DFT results

At the r²SCAN level, bismite (Bi₂O₃) (-3% (010) biaxial strain) shows a lattice constant a of 5.704 Å, a lattice constant b of 8.479 Å, a lattice constant c of 7.273 Å, a density of 9.543 g/cm³, a mean distance to the nearest neighbour of 2.164 Å and a shortest distance from O to its first shell of neighbours of 2.130 Å. Experimentally, Bi2O3 (alpha, monoclinic, P21/c) has a = 5.849, b = 8.164, c = 7.504 Å (300 K, synchrotron powder XRD, on the paper's own axes). Experimentally, unstrained Bi2O3 (bismite, P21/c) has a density of 9200 kg/m³ (298 K). At the GGA-PBEsol level, WSiC₂ (#186) shows a density of states within about 0.2 eV of the Fermi level of 0.366 states/eV per atom.